Calculations on hexagonal Ti5As4 in P63/mcm, No. 193 with DFT-r2SCAN yield a B0 of 141 GPa. Calculations on trigonal Bi2NiO6 in P312, No. 149 with r2SCAN+U yield a volume per atom of 12.9 A^3/atom. Calculations on orthorhombic Bi2SeS2 in Pnma, No. 62 with r2SCAN+rVV10 yield a formation enthalpy of -0.44 eV per atom. With rev-vdW-DF2, we obtain for cubic Li3IrPd4Cd4In4 in Fm-3m, No. 225 a total magnetic moment per atom of 0.00 Bohr magnetons per atom. With DFT-r2SCAN, we obtain for the (010) surface of monoclinic OsSi2P4 in Pc, No. 7 a surface energy of 1.59 J m⁻². With DFT-HSE06, we obtain for GaNb4Se8 in R3m a calculated smallest valence-to-conduction band separation at the same k-point of 0.90 eV. Calculations on cubic Li2PdAl in F-43m, No. 216 with DFT-r2SCAN yield a volume per atom of 13.9 A^3/atom. When it is measured, the volume is 13.72 Å³/atom (diffraction). With DFT-PBEsol, we obtain for the (311) surface of defect pyrochlore thallium niobate a surface energy of 0.79 J m⁻². Calculations on hexagonal YPt in P63/mmc, No. 194 with DFT-PBEsol yield a shear elastic modulus of 38 GPa and a modulus of elasticity of 102 GPa. With DFT-r2SCAN, we obtain for trigonal Sc5Hg2B8 in P-3m1, No. 164 a density of 6.38 g/cm³, an energy relative to competing phases of 29 meV per atom, a crystal binding energy relative to isolated atoms of 5.47 eV per atom and a DOS at the Fermi level of 0.40 per eV per atom. Calculations on trigonal Rh2InSn2 in P-3m1, No. 164 with DFT-r2SCAN yield a volume per atom of 19.4 A^3/atom. With DFT-r2SCAN, we obtain for orthorhombic Mn3FeRh4PdHg3 in Pmm2, No. 25 a density of 11.36 g/cm³, an energy relative to competing phases of 46 meV per atom, a crystal binding energy relative to isolated atoms of 3.73 eV per atom and a DOS at the Fermi level of 0.58 per eV per atom.